Computed values

liebenbergite (Ni2SiO4) by HSE06 -> size of the largest magnetic moment inside any nickel atomic sphere 1.73 μB, size of the largest magnetic moment inside any oxygen atomic sphere 0.10 μB [observed: ordered moment 2.03 μB (for Ni, 2 K, neutron powder diffraction)]
hafnium tantalum telluride HfTaTe4 (C2/m, no. 12) by r²SCAN+rVV10 -> bulk modulus K 31 GPa
gittinsite (CaZrSi2O7) by r2SCAN -> me* 3.60 m_e
La2IrPdAg intermetallic (P4/nmm, no. 129) by r2SCAN -> Bader partial charge averaged over La sites 1.44 e, Bader partial charge averaged over Ir sites -1.64 e, Bader partial charge averaged over Pd sites -1.05 e, Bader partial charge averaged over Ag sites -0.20 e